{"compound": "MgY2Cu2", "space_group": "P4/mbm", "system": "neutral Mg vacancy, 30-atom cell, from the pure elements", "method": "DFT (PBEsol)", "formation energy [eV]": 1.64}
{"compound": "Zr3Ti3CoS2", "space_group": "P-62m", "method": "r2SCAN meta-GGA", "formation energy [eV/atom]": -0.93}
{"compound": "Rh3GeBi2(100)", "space_group": "Cmc21, orthorhombic", "system": "thickness t = 17.4 Å", "method": "DFT (PBEsol)", "work function [eV]": 4.31}
{"compound": "Ga2AlN2P", "space_group": "Imm2, orthorhombic", "method": "HISS", "theoretical smallest direct gap [eV]": 1.572, "hole mass (harmonic mean over directions) [m_e]": 0.429}
{"compound": "ordered Cd0.875Zn0.125S0.875Te0.125", "space_group": "R3m, rhombohedral", "system": "neutral V_Cd (site 6 of 7), 48-atom supercell, referenced to the pure elements", "method": "HSE06 hybrid DFT", "remark": "doubtful: it includes the strain energy of another functional's geometry", "formation energy [eV]": 4.70}
{"compound": "LaRhSi(001)", "space_group": "P213, cubic", "system": "thickness t = 6.3 Å", "method": "r2SCAN meta-GGA", "mean distance to the nearest neighbour [Å]": 2.467, "distance between the film's outermost nuclei [Å]": 5.216, "shortest distance between two atoms [Å]": 2.267}
{"compound": "Ba2Pt3PdGa4", "space_group": "C222, orthorhombic", "system": "neutral Pt_Ga (site 2 of 3), 30-atom supercell, referenced to the pure elements", "method": "r2SCAN meta-GGA", "formation energy [eV]": 0.54}
{"compound": "Pt3S2Se2Te2", "space_group": "Cm, monoclinic", "method": "SG4", "density of states within about 0.2 eV of the Fermi level [states/eV per atom]": 0.302}
{"compound": "ordered LiBa0.5Ca0.5P", "space_group": "P-3m1, trigonal", "system": "Rb_Ba, 1 of 4 replaced", "method": "PET-MAD-S 1.6 (machine-learned potential)", "substitution energy [eV]": 2.16}
{"compound": "CaLa4Au5(101)", "space_group": "P4/mmm, tetragonal", "system": "thickness t = 10.8 Å", "method": "optB88-vdW", "remark": "doubtful: it includes the strain energy of another functional's geometry", "surface energy [J/m2]": 1.34}
{"compound": "Si11C", "space_group": "P-4m2, tetragonal", "system": "Ge_Si (site 4 of 6), 1 of 44 replaced", "method": "r2SCAN+SOC", "substitution energy [eV]": 0.09}
{"compound": "lutetium orthovanadate (LuVO4)", "space_group": "C2/c, monoclinic", "system": "Re_Lu, 1 of 4 replaced", "method": "r2SCAN meta-GGA", "remark": "doubtful", "theoretical widest gap near the Fermi level [eV]": 1.181, "expt.": "undoped LuVO4 (I41/amd): band gap = 3.76 eV (optical absorption)"}
{"compound": "V4AuC2S", "space_group": "P-6m2, hexagonal", "system": "Ni_V (site 2 of 2), 1 of 16 replaced", "method": "optPBE-vdW", "density of states within about 0.4 eV of the Fermi level [states/eV per atom]": 0.701}
{"compound": "Ag9Cu", "space_group": "Pmmm, orthorhombic", "method": "r2SCAN meta-GGA", "density of states within about 0.2 eV of the Fermi level [states/eV per atom]": 0.246}
{"compound": "InGa4Bi(11-20)", "space_group": "P6/mmm, hexagonal", "system": "thickness t = 11.8 Å", "method": "PBEsol+D3", "remark": "doubtful: it includes the strain energy of another functional's geometry", "surface energy [J/m2]": 0.71}
{"compound": "BaPd2InAl(100)", "space_group": "P4/nmm, tetragonal", "system": "thickness t = 6.8 Å", "method": "r2SCAN meta-GGA", "mean distance to the nearest neighbour [Å]": 2.716, "distance between the film's outermost nuclei [Å]": 4.771, "shortest distance between two atoms [Å]": 2.434}
{"compound": "In4Ga2As5Sb", "space_group": "P1", "system": "neutral In vacancy (site 1 of 4), 24-atom cell, from the pure elements", "method": "PET-OMat-S (machine-learned potential)", "formation energy [eV]": 2.91}
{"compound": "ordered K0.5Na0.5SnCl3", "space_group": "R3, rhombohedral", "system": "neutral V_K, 40-site supercell", "method": "PBEsol+D3(BJ)", "theoretical widest gap near the Fermi level [eV]": 1.859, "theoretical gap between filled and empty levels [eV]": 0.000}
{"compound": "CaNi2Pd2Ga6", "space_group": "Amm2, orthorhombic", "method": "r2SCAN meta-GGA", "density of states within about 0.4 eV of the Fermi level [states/eV per atom]": 0.358, "energy of mixing from CaPd4Ga6 and CaNi4Ga6 in the P-6m2 structure [meV/atom]": -6.358}
{"compound": "Pd2GeO6", "system": "freestanding sheet", "method": "DFT (PBEsol)", "electron affinity [eV]": 6.22}
{"compound": "ZrTiSi(001)", "space_group": "I4/mmm, tetragonal", "system": "thickness t = 14.7 Å", "method": "r2SCAN meta-GGA", "mean distance to the nearest neighbour [Å]": 2.700, "distance between the film's outermost nuclei [Å]": 12.29, "shortest distance between two atoms [Å]": 2.663}
{"compound": "Zr3Pd2Zn7", "space_group": "C2/m, monoclinic", "system": "neutral V_Zr (20-fold site), 36-site supercell", "method": "HSE06 hybrid DFT", "density of states within about 0.4 eV of the Fermi level [states/eV per atom]": 0.679}
{"compound": "MgYPdAu", "system": "(110) surface slab, ≈12-Å-thick layer", "method": "vdW-DF3-opt2", "theoretical band gap [eV]": 0.00}
{"compound": "AuCu4Zn4", "space_group": "I4/mmm", "method": "HSE06 hybrid DFT", "formation energy [eV/atom]": -0.12}